Task: estimate the CHGNet 0.3.0 (machine-learned potential) result for wurtzite boron monophosphide (at 2 GPa).
Answer: V/N 12 Å³ per atom
Measurements on BP (F-43m) at ambient pressure find a volume of 11.68 Å³/atom (diffraction).

Task: estimate the PET-OMAD-S (machine-learned potential) result for osmium diphosphide (Immm) (remark: doubtful).
Answer: V/N 15 Å³ per atom
Experimentally, OsP2 (Pnnm) has a volume of 14.45 Å³/atom (120 K, diffraction).

Task: estimate the DFT-PBEsol result for Ga$_{2}$PBi (I-42d).
Answer: V/N 25 Å³ per atom

Q: What does DFT (LDA) give for AlB2-type vanadium diboride?
A: The average DOS within approximately ±0.2 eV of the Fermi level is 0.385 states/eV per atom, the mean carrier speed at the Fermi energy is 5.065 10⁵ m/s, the unscreened plasma energy averaged over polarisation directions is 6.217 eV, the Drude ħω_p (ab-plane component) is 5.925 eV, the Drude plasma energy ħω_p along the c axis is 6.764 eV and the direction-averaged ρλ is 6.991 10⁻¹⁶ Ω m².